Within DFT (LDA), GeSi₂N₄ (Pm) ((100) plane strained biaxially by -2.4%) is found to have a volume of 10.6 Å³ per atom. Within DFT-PBE, Ge₅Si₉ (R3m) ((101̄0) plane strained biaxially by -1.5%) is found to have a volume of 21.0 Å³ per atom. TbIn₂Ga (Fm3̄m) was studied in MACE-MPA-0 (machine-learned potential), where its volume equals 25.5 Å³ per atom. Within DFT (LDA), wurtzite ZnSe (P6₃mc) is found to have a volume of 21.5 Å³ per atom. As measured, it has a volume of 22.39 Å³/atom (diffraction). Within DFT-PBEsol, Ca₂BiTaO₆ (P2₁/c) (at 16 GPa) is found to have a volume of 12.3 Å³ per atom. Cd₂TeSe (P4/mmm) was studied in r²SCAN+rVV10, where its volume equals 25.3 Å³ per atom. Ti₃Mo₂Cu₅ (P3m1) (at 10 GPa) was studied in DFT-r2SCAN, where its volume equals 13.3 Å³ per atom. Within PET-OMat-S (machine-learned potential), Sr₂PtTeO₆ (I4/m) is found to have a volume of 13.9 Å³ per atom.